First-principles data

crystal; space group; system; functional; result; experiment
AlVAs2I2; Amm2; -3% uniaxial strain along [100]; PBE+D3(BJ); "unit-cell parameter a 11.82 angstrom; b-axis length 3.844 angstrom; lattice constant c 6.440 angstrom; crystal density 5.465 g/cc; average nearest-neighbor distance 2.669 angstrom; minimum distance from Al to its nearest neighbors 2.547 angstrom"; -
CuAu-ordered Ga2AsSb; P-4m2; +2.4% biaxial strain in the (001) plane; DFT-r2SCAN; "unit-cell parameter a 4.275 angstrom; lattice constant c 5.780 angstrom; crystal density 5.283 g/cc; average nearest-neighbor distance 2.554 angstrom; minimum distance from Ga to its nearest neighbors 2.527 angstrom; maximum distance from Ga to its first-shell neighbors 2.636 angstrom"; -
CaMnTe2; C2/m; -; DFT-PBE; "unit-cell parameter a 7.509 angstrom; b-axis length 4.306 angstrom; lattice constant c 7.493 angstrom; crystal density 5.096 g/cc; average nearest-neighbor distance 2.996 angstrom; lattice angle β of the conventional cell 109.6 °"; -
natisite-type Li2TiGeO5; -; at 10 GPa; DFT-PBEsol; "unit-cell parameter a 6.560 angstrom; lattice constant c 4.107 angstrom; crystal density 4.028 g/cc; average nearest-neighbor distance 1.779 angstrom; minimum distance from Ge to its nearest neighbors 1.735 angstrom; maximum distance from Ge to its first-shell neighbors 1.735 angstrom"; Li2TiGeO5 (P4/nmm) at ambient pressure: a = 6.611, c = 4.437 Å (X-ray powder diffraction)
ordered Mo0.5W0.5O3; P4mm; -1.2% biaxial strain in the (110) plane; DFT-PBEsol; "unit-cell parameter a 5.278 angstrom; lattice constant c 3.916 angstrom; crystal density 5.721 g/cc; minimum distance from Mo to its nearest neighbors 1.717 angstrom; lattice strain perpendicular to the (110) planes 0.216 %"; -
TaWN2; Pmm2; -; DFT-PBE; "unit-cell parameter a 2.890 angstrom; b-axis length 2.912 angstrom; lattice constant c 5.042 angstrom; crystal density 15.37 g/cc; average nearest-neighbor distance 2.214 angstrom; minimum distance from W to its nearest neighbors 2.209 angstrom"; -
Li6NbAsO8; P2; +3% uniaxial strain along [010]; DFT-PBEsol; "unit-cell parameter a 4.957 angstrom; b-axis length 6.115 angstrom; lattice constant c 5.027 angstrom; crystal density 3.870 g/cc; average nearest-neighbor distance 1.933 angstrom; minimum distance from Li to its nearest neighbors 1.977 angstrom"; -
La3CrO6; Cmc21; -; PBE+U; "unit-cell parameter a 9.439 angstrom; b-axis length 11.86 angstrom; lattice constant c 5.788 angstrom"; -
Ga3P2As; Imm2; -; DFT-PBEsol; "unit-cell parameter a 3.897 angstrom; b-axis length 11.69 angstrom; lattice constant c 5.509 angstrom; crystal density 4.580 g/cc; average nearest-neighbor distance 2.368 angstrom"; -
silicon dioxide; P6222; -0.5% biaxial strain in the (0001) plane; DFT-PBEsol; "unit-cell parameter a 5.061 angstrom; lattice constant c 5.600 angstrom; crystal density 2.410 g/cc; average nearest-neighbor distance 1.616 angstrom; minimum distance from O to its nearest neighbors 1.616 angstrom; maximum distance from O to its first-shell neighbors 1.616 angstrom"; unstrained SiO2 (β-quartz, P6222): a = 5.01, c = 5.47 Å (high-temperature phase), density = 2.53 g/cm³ (high-temperature form)
ordered Ta0.25Nb0.75As0.25P0.75; Cm; +3% biaxial strain in the (001) plane; DFT-PBEsol; "unit-cell parameter a 12.21 angstrom; b-axis length 3.453 angstrom; lattice constant c 6.545 angstrom; crystal density 7.894 g/cc; average nearest-neighbor distance 2.543 angstrom; minimum distance from Ta to its nearest neighbors 2.541 angstrom"; -
theta-dinickel silicide; P63/mmc; at 10 GPa; DFT-PBE; "unit-cell parameter a 3.862 angstrom; lattice constant c 4.893 angstrom; crystal density 7.644 g/cc; average nearest-neighbor distance 2.302 angstrom"; "Ni2Si (Ni2In type, P63/mmc) at ambient pressure: a = 3.805, c = 4.89 Å (high-temperature θ form); Ni2Si (θ, hexagonal, high-temperature, P63/mmc) at ambient pressure: density = 7.91 g/cm³"